Simulation summary

At the PBE0 level, InCu7O4 (space group P2/m) (+3% biaxial strain in the (100) plane, other dimensions held) shows a calculated bandgap energy of 1.86 eV. According to r2SCAN, V4GaS8 (space group F-43m) has a calculated bandgap energy of 0.00 eV. In the lab, it shows a band gap of 0.26 eV (cubic lacunar spinel, single crystal, 300 K, infrared reflectivity). At the PBEsol+D3 level, 2H-SnS2 (space group P-3m1) (+1.6% biaxial strain parallel to (0001)) shows a calculated bandgap energy of 0.91 eV. As measured, unstrained SnS2 (hexagonal, P-3m1) has a band gap of 2.3 eV. According to HSE06@PBE, K2TaNbO6 (space group P4/mmm) (under 2 GPa) has a calculated bandgap energy of 3.51 eV. As measured, KTa0.5Nb0.5O3 (alloy) at ambient pressure has a band gap of 3.6 eV.